Simulation summary

In3Na5O4 (P2) / PBEsol+D3(BJ) / density of states within about 0.4 eV of the Fermi level 0.129 states/eV per atom
lithium tantalum niobium oxide Li2TaNbO6 (#5), +3% uniaxial strain along [001], other dimensions held / PBE0@PBE / calculated band gap 6.60 eV
BaAg2GeS4 (I-42m), +2% biaxial strain in the (001) plane / DFT-PBEsol / strain normal to the (001) plane -2.800 %
Sr2RuBiO6 (P4/mmm) / DFT-PBE / net magnetic moment 0.26 μB/atom
SnSSe (#156), -0.8% biaxial strain in the (0001) plane / PBE+D3(BJ) / mean electron effective mass 0.30 m_e
Li4CaN2 (I41/amd), +2.4% biaxial strain in the (001) plane, other dimensions held / PBE+D3(BJ) / energy relative to the unstrained cell 7.332 meV/atom / mean in-plane stress, positive in tension 3.697 GPa
Y2InGaO6 (P-6m2), at 6 GPa / HSE06@PBE / calculated smallest direct gap 4.438 eV
SbFeNi2O6 (#14) / PBE+U / volume 10.7 Å³/atom
hafnium molybdenum sulfide HfMoS4, two-dimensional crystal, +0.75% biaxial strain in its plane / DFT (LDA) / work function 6.39 eV
cobalt palladium nickel germanide CoPd2NiGe4 (#6), -0.75% uniaxial strain along [001] / LAK / density of states within about 0.2 eV of the Fermi level 0.278 states/eV per atom
FeMnSSe (R3m), +2.4% biaxial strain in the (10-10) plane, other dimensions held / vdW-DF / net magnetic moment 1.26 μB/atom
bismuth bromide BiBr (#12), on the lattice of BiI / r²SCAN+D3(BJ) / mean electron effective mass 0.25 m_e
PtNiGeSi (#11), -2.25% biaxial strain in the (100) plane, other dimensions held / DFT-PBE / density of states within about 0.2 eV of the Fermi level 0.322 states/eV per atom / energy relative to the unstrained cell 16.45 meV/atom / mean in-plane stress, positive in tension -8.422 GPa
AuCu3-type LuGa3 / DFT-r2SCAN / elastic constant C44 43.27 GPa / Poisson's ratio (Hill average) 0.258 / longitudinal speed of sound in a polycrystal 3.931 km/s / transverse speed of sound in a polycrystal 2.245 km/s / elastic Debye temperature 283.1 K; vs observed: Debye temperature 232 K (cubic AuCu3-type, single crystal, calorimetric, specific heat)
indium gallium aluminum selenide In2GaAlSe6 (#146), +3% uniaxial strain along [0001], other dimensions held / DFT-PBE (remark: doubtful) / density of states within about 0.2 eV of the Fermi level 0.024 states/eV per atom
titanium lanthanum boride Ti3LaB (#221), on the lattice of Sc3LaB / DFT (LDA) / mean distance to the nearest neighbour 2.568 Å / mean distance from the Ti site to its 2 nearest neighbours 2.372 Å
barium aluminum germanide BaAlGe (#187) / PET-MAD-S 1.6 (machine-learned potential) (remark: without LO-TO splitting) / highest zone-center phonon frequency 340 cm-1
Pb4SSeTe2 (Pmm2) / GFN1-xTB (tight binding) (remark: without LO-TO splitting) / highest zone-center phonon frequency 233 cm-1
hafnium titanium oxide HfTiO4 (#123) / PBE0 / calculated band gap 3.54 eV; vs observed: HfTiO4 (orthorhombic, Pbcn): optical gap 3.42 eV (film, as deposited, indirect allowed transition, XPS Hf:Ti 0.48:0.52, optical absorption)
intermetallic Co3NiFe8 (#221) / revPBE (remark: doubtful: it includes the strain energy of another functional's geometry) / formation energy 0.47 eV/atom
zirconium tin platinum sulfide Zr2SnPtS8 (#15) / GFN1-xTB (tight binding) / volume 20.3 Å³/atom
Li2TaPO6 (#146) / DFT-PBE / hole mass (harmonic mean over directions) 2.600 m_e / shear modulus (Hill average) 128.4 GPa / Young's modulus (Hill average) 309.1 GPa / elastic constant C11 330.8 GPa / elastic constant C12 53.97 GPa
yttrium ruthenium silicide YRu3Si2 (#191), -1% biaxial strain in the (11-20) plane / DFT-PBEsol / strain normal to the (11-20) plane 0.973 %
BiSb3Se4Te2, two-dimensional crystal, +1.6% biaxial strain in its plane / DFT-PBEsol / calculated smallest direct gap 0.994 eV
intermetallic Au3Cd (#221), at 12 GPa / AM05 (remark: without LO-TO splitting) / highest zone-center phonon frequency 178 cm-1
VTi3Si3Ge (#6) / optB86b-vdW / density of states within about 0.2 eV of the Fermi level 0.537 states/eV per atom
hafnium aluminum carbide Hf5Al2C3 (#166), +1% biaxial strain in the (0001) plane / DFT-PBE / volume 16.2 Å³/atom
Cd7SeTe6 (#166) / DFT-PBE / lattice constant a 4.276 Å / lattice constant c 74.22 Å / density 6.915 g/cm³ / mean distance to the nearest neighbour 3.020 Å
Bi2SeTe2, two-dimensional crystal, +1% uniaxial strain in its plane, at right angles to a shortest lattice vector / DFT-PBEsol (remark: doubtful) / ionization energy 5.95 eV
AlB3N4 (#25), at 1.5 GPa / rev-vdW-DF2 (remark: doubtful) / mean electron effective mass 1.28 m_e
Zr4GeBi7 (#6) / PET-MAD-S 1.6 (machine-learned potential) / shear modulus (Hill average) 40.40 GPa / Young's modulus (Hill average) 102.9 GPa / Poisson's ratio (Hill average) 0.274 / longitudinal speed of sound in a polycrystal 3.567 km/s / transverse speed of sound in a polycrystal 1.991 km/s / elastic Debye temperature 223.3 K
strontium aluminum tin oxide SrAl2SnO6 (#155) / HSE06@PBE / calculated smallest direct gap 2.100 eV